Computed values

- tungsten molybdenum silicide W3MoSi8 (P2/m), point defect Hf_W (site 1 of 2), 1 in 6: DFT (PBEsol) lattice constant a 4.558 Å, lattice constant b 4.552 Å, lattice constant c 7.882 Å, mean distance from the doped site to its 10 nearest neighbours 2.657 Å, change in volume per atom 2.012 %
- Mo7CrN8 (Cm), C substituting for N (site 5 of 6), 1 in 16: DFT (PBE) lattice constant a 9.926 Å, lattice constant b 5.726 Å, lattice constant c 5.596 Å, mean distance from the doped site to its 6 nearest neighbours 2.141 Å, change in volume per atom 0.230 %
- titanium tribromide, point defect Ru_Ti in a sheet, 1 in 8: DFT (PBEsol) lattice constant a 6.235 Å, height between the outermost atoms 3.308 Å, mean distance from the doped site to its 6 nearest neighbours 2.497 Å, change in area per atom -1.173 %
- C15 yttrium dialuminide: DFT (r2SCAN) lattice constant a 7.855 Å [experiment: a = 7.86 Å (MgCu2 type (C15))]
- Cd2Hg4S3Te3 (P3m1), point defect Bi_S (next to 3 Cd and 1 Hg), 1 in 9: DFT (PBEsol) lattice constant a 4.402 Å, lattice constant c 21.60 Å, mean distance from the doped site to its 4 nearest neighbours 2.811 Å, change in volume per atom 2.004 %
- Zr-Sn compound Zr10Sn7 (P-31m), point defect In_Sn (6-fold site), 1 in 14: DFT (PBEsol) lattice constant a 8.587 Å, lattice constant c 5.861 Å, mean distance from the doped site to its 6 nearest neighbours 2.822 Å, change in volume per atom -0.055 %
- tantalum tungsten sulfide TaWS4 (P1): PBE+D3(BJ) lattice constant a 3.233 Å, lattice constant b 5.611 Å, lattice constant c 6.201 Å, density 7.633 g/cm³, mean distance to the nearest neighbour 2.423 Å, mean distance from Ta to its 6 nearest neighbours 2.450 Å
- rutile titanium dioxide (P4_2/mnm): DFT (PBEsol) lattice constant a 4.591 Å, lattice constant c 2.939 Å, density 4.281 g/cm³, mean distance to the nearest neighbour 1.942 Å, shortest distance between two atoms 1.942 Å [experiment: a = 4.594, c = 2.959 Å (rutile), density 4.24 g/cm³ (rutile)]
- cesium lanthanum silicide CsLaSi4 (C222_1): DFT (PBEsol) lattice constant a 9.252 Å, lattice constant b 9.627 Å, lattice constant c 6.438 Å, density 4.450 g/cm³, mean distance to the nearest neighbour 2.675 Å, shortest distance between two atoms 2.371 Å
- S phase (MgCuAl2): DFT (r2SCAN) lattice constant a 3.995 Å, lattice constant b 9.231 Å, lattice constant c 7.036 Å [experiment: a = 4.012, b = 9.265, c = 7.124 Å (diffraction, on the paper's own axes)]
- ScSi2NbO8 (I-4m2), point defect Ge_Si (site 1 of 2), 1 in 6: DFT (r2SCAN) lattice constant a 6.514 Å, lattice constant c 5.970 Å, mean distance from the doped site to its 4 nearest neighbours 1.727 Å, change in volume per atom 1.412 %
- Ta2W (Fmmm): DFT (PBEsol) lattice constant a 3.223 Å, lattice constant b 4.614 Å, lattice constant c 13.64 Å, density 17.87 g/cm³, mean distance to the nearest neighbour 2.753 Å, shortest distance between two atoms 2.753 Å
- Ni-Al compound Ni3Al4 (C2/m): DFT (PBEsol) lattice constant a 11.24 Å, lattice constant b 3.843 Å, lattice constant c 4.770 Å, density 4.809 g/cm³, mean distance to the nearest neighbour 2.394 Å, β of the conventional cell 107.9 °
- beta-AgMgSb: DFT (PBE) lattice constant a 4.452 Å, lattice constant c 6.903 Å
- hafnium zirconium carbide Hf3Zr2C5 (C2/m), point defect Nb_Hf (site 2 of 2), 1 in 9: DFT (PBE) lattice constant a 5.706 Å, lattice constant b 3.297 Å, lattice constant c 13.59 Å, mean distance from the doped site to its 6 nearest neighbours 2.287 Å, change in volume per atom -0.846 %
- molybdenum phosphide (P6_3/mmc), point defect S_P, 25% S: DFT (PBEsol) lattice constant a 3.208 Å, lattice constant c 12.71 Å, mean distance from the doped site to its 6 nearest neighbours 2.439 Å, change in volume per atom 0.020 %
- In2GaSe2S (Cm): PBE+D3(BJ) lattice constant a 19.81 Å, lattice constant b 3.886 Å, lattice constant c 9.343 Å, density 5.051 g/cm³, mean distance to the nearest neighbour 2.526 Å, β of the conventional cell 116.5 °
- beta-silicon nitride (P6_3/m), point defect C_N (site 2 of 2), 12.5% C: DFT (PBEsol) lattice constant a 7.705 Å, lattice constant c 2.949 Å, mean distance from the doped site to its 3 nearest neighbours 1.799 Å, change in volume per atom 2.654 %
- barium niobium oxide Ba4Nb2O9 (P6_3/m): DFT (PBEsol) lattice constant a 6.037 Å, lattice constant c 16.44 Å
- tetragonal lithium metaborate, substitutional zinc on the boron site, 25% Zn substitution: DFT (PBEsol) lattice constant a 4.201 Å, lattice constant c 7.415 Å, mean distance from the doped site to its 4 nearest neighbours 1.897 Å, change in volume per atom 14.03 %
- strontium palladium germanide SrPd2Ge2 (I4/mmm), point defect As_Ge, 10% As: DFT (r2SCAN) lattice constant a 4.405 Å, lattice constant c 10.27 Å, mean distance from the doped site to its 5 nearest neighbours 2.595 Å, change in volume per atom 0.003 %
- Ni-Cu compound NiCu (P-6m2): DFT (PBEsol) lattice constant a 2.464 Å, lattice constant c 4.094 Å, density 9.429 g/cm³, mean distance to the nearest neighbour 2.464 Å, shortest distance between two atoms 2.464 Å
- ZrS2 (Pca21): DFT (r2SCAN) lattice constant a 6.431 Å, lattice constant b 6.102 Å, lattice constant c 6.177 Å, density 4.257 g/cm³, mean distance to the nearest neighbour 2.539 Å, shortest distance between two atoms 2.494 Å [experiment: ZrS2 (P-3m1): density 3.82 g/cm³ (pycnometry)]
- Al5GaNP2As3 (Cm): DFT (r2SCAN) lattice constant a 14.14 Å, lattice constant b 3.842 Å, lattice constant c 9.076 Å
- scandium zinc indium oxide ScZnInO4 (R3m), point defect Li_Zn, 14.3% Li: DFT (PBEsol) lattice constant a 3.393 Å, lattice constant c 26.33 Å, mean distance from the doped site to its 4 nearest neighbours 2.106 Å, change in volume per atom -0.100 %
- Ti-Nb-Al compound TiNbAl6 (C2/m), point defect In_Al (next to 8 Al, 1 Nb and 3 Ti), 1 in 18: DFT (r2SCAN) lattice constant a 9.461 Å, lattice constant b 3.842 Å, lattice constant c 7.701 Å, mean distance from the doped site to its 12 nearest neighbours 2.877 Å, change in volume per atom 1.705 %
- NiSi (Pmmn), Zn substituting for Ni, under +0.75% of biaxial strain in the (001) plane, 6.25% Zn: DFT (PBE) lattice constant a 3.055 Å, lattice constant b 3.296 Å, lattice constant c 4.729 Å, mean distance from the doped site to its 10 nearest neighbours 2.559 Å, change in volume per atom 0.619 %
- yttrium scandium aluminum nitride YSc2AlN4 (Cm), point defect C_N (next to 1 Al, 4 Sc and 1 Y), 1 in 16: DFT (r2SCAN) lattice constant a 10.54 Å, lattice constant b 3.172 Å, lattice constant c 5.667 Å, mean distance from the doped site to its 6 nearest neighbours 2.270 Å, change in volume per atom 0.756 %
- Co-Fe-Ni compound Co3Fe2Ni (Pmm2): DFT (PBEsol) lattice constant a 2.465 Å, lattice constant b 3.488 Å, lattice constant c 7.457 Å, density 8.991 g/cm³, mean distance to the nearest neighbour 2.460 Å, mean distance from Ni to its 12 nearest neighbours 2.477 Å
- CaF2-type platinum dialuminide, point defect Ga_Al, 1 in 16: DFT (PBEsol) lattice constant a 5.897 Å, mean distance from the doped site to its 4 nearest neighbours 2.568 Å, change in volume per atom 0.044 %
- scandium indium nitride Sc5InN6 (P2/m), point defect O_N (site 3 of 4), 1 in 12: DFT (PBE) lattice constant a 5.571 Å, lattice constant b 3.218 Å, lattice constant c 7.868 Å, mean distance from the doped site to its 6 nearest neighbours 2.307 Å, change in volume per atom -0.279 %
- sodium lead oxide Na6PbO5 (I4mm): DFT (PBE) lattice constant a 7.824 Å, lattice constant c 5.635 Å [experiment: a = 7.707, c = 5.545 Å (diffraction)]